Q: What does r²SCAN give for orthorhombic Pb3ZrSn2O9 (Cmmm, no. 65)?
A: The atomic volume is 14 Å³/atom.

Task: estimate the SevenNet-l3i5 (machine-learned potential) result for VMo2N3 (R32).
Answer: atomic volume 10 Å³/atom

Task: estimate the LDA result for GaAl2As2P (P3m1).
Answer: atomic volume 21 Å³/atom

Task: estimate the GGA-PBEsol result for trigonal SnSi2C3 (P3m1, no. 156).
Answer: atomic volume 12 Å³/atom

Task: estimate the PET-OMat-S (machine-learned potential) result for TaNb2N3 (P21/m) (+1% uniaxial strain along [001]).
Answer: atomic volume 11 Å³/atom

Task: estimate the GGA-PBE result for Cd4Zn2S3Se3 (P3m1).
Answer: atomic volume 26 Å³/atom

Task: estimate the AM05 result for K2LiFeH6 (P4/mmm).
Answer: atomic volume 11 Å³/atom

Q: What does GGA-PBEsol give for rhombohedral PbHg4SeTe4 (R3m, no. 160)?
A: The atomic volume is 35 Å³/atom.

Q: What does GGA-PBEsol give for cubic barium tin oxide (Pm-3m, no. 221) (at 8 GPa)?
A: The atomic volume is 13 Å³/atom.
Experimentally, BaSnO3 (Pm-3m) at ambient pressure has a volume of 13.87 Å³/atom (diffraction).

Task: estimate the MACE-MPA-0 (machine-learned potential) result for orthorhombic TaWN2 (Pmm2, no. 25) (+1% biaxial strain in the (010) plane).
Answer: atomic volume 10 Å³/atom

Task: estimate the MACE-MPA-0 (machine-learned potential) result for tetragonal CsLaHf2O6 (P4/mmm, no. 123).
Answer: atomic volume 14 Å³/atom

Q: What does r2SCAN+D3(BJ) give for trigonal TaW2MoS8 (P3m1, no. 156) (+3% uniaxial strain along [1-100])?
A: The atomic volume is 19 Å³/atom.

Q: What does PBE+D3(BJ) give for CaCdBr4 (P2/m) (-1.5% uniaxial strain along [001])?
A: The atomic volume is 30 Å³/atom.

Task: estimate the LAK result for trigonal HgCd2S2Se (P3m1, no. 156) (-1.6% biaxial strain in the (0001) plane).
Answer: atomic volume 28 Å³/atom

Q: What does rVV10 give for rhombohedral GeSb2Se4 (R3m, no. 160)?
A: The atomic volume is 27 Å³/atom.

Q: What does SevenNet-0 (machine-learned potential) give for monoclinic SnGeTi4O12 (C2, no. 5)?
A: The atomic volume is 19 Å³/atom.

Task: estimate the PET-OMAD-S (machine-learned potential) result for orthorhombic W2MoSe9 (Cmmm, no. 65).
Answer: atomic volume 31 Å³/atom

Q: What does GGA-PBE give for hexagonal NaNbS2 (P63/mmc, no. 194)?
A: The atomic volume is 18 Å³/atom.
In the lab, it shows a volume of 17.81 Å³/atom (diffraction).

Task: estimate the GGA-PBE result for monoclinic ZrTi3Si3Ge (Pm, no. 6) (-0.75% biaxial strain in the (001) plane).
Answer: atomic volume 16 Å³/atom

Task: estimate the PBE+D3(BJ) result for monoclinic Ga3Al3As5Sb (Cm, no. 8) (-1% biaxial strain in the (001) plane).
Answer: atomic volume 24 Å³/atom

Task: estimate the r²SCAN result for tetragonal HfCu2Al (P4mm, no. 99).
Answer: atomic volume 15 Å³/atom

Task: estimate the r²SCAN result for HfZr2NbO8 (Cm).
Answer: atomic volume 14 Å³/atom

Task: estimate the GGA-PBE result for tetragonal HfAu2 (I4/mmm, no. 139).
Answer: atomic volume 19 Å³/atom

Task: estimate the GGA-PBEsol result for tetragonal K2HgO2 (I4/mmm, no. 139) (+1% uniaxial strain along [110]).
Answer: atomic volume 21 Å³/atom
When unstrained K2HgO2 (I4/mmm) is measured, the volume is 21.42 Å³/atom (diffraction).

Task: estimate the PET-OMAD-S (machine-learned potential) result for orthorhombic CuGaAsCl (I212121, no. 24) (at 2 GPa).
Answer: atomic volume 21 Å³/atom

Task: estimate the CHGNet 0.3.0 (machine-learned potential) result for LiV2O5 (Pnma).
Answer: atomic volume 12 Å³/atom
Measurements on it find a volume of 11.66 Å³/atom (diffraction).

Q: What does SevenNet-0 (machine-learned potential) give for rhombohedral lead hexafluorosilicate (R-3, no. 148) (-0.5% biaxial strain in the (10-10) plane)?
A: The atomic volume is 16 Å³/atom.

Q: What does PET-OMAD-S (machine-learned potential) give for HfW2TiO8 (Cmm2) (+1.5% biaxial strain in the (001) plane)?
A: The atomic volume is 11 Å³/atom.

Q: What does r2SCAN+D4 give for trigonal GaAl2As2Sb (P3m1, no. 156)?
A: The atomic volume is 25 Å³/atom.

Q: What does GGA-PBEsol give for Al4Zr2C5 (R-3m) (-0.75% biaxial strain in the (0001) plane)?
A: The atomic volume is 12 Å³/atom.
In the lab, unstrained Al4Zr2C5 (R3m) shows a volume of 11.86 Å³/atom (diffraction).

Task: estimate the GGA-PBEsol result for monoclinic ordered Sn0.4Si0.6 (C2/m, no. 12).
Answer: atomic volume 25 Å³/atom

Task: estimate the GGA-PBEsol result for hexagonal TiTaAlC (P-6m2, no. 187).
Answer: atomic volume 14 Å³/atom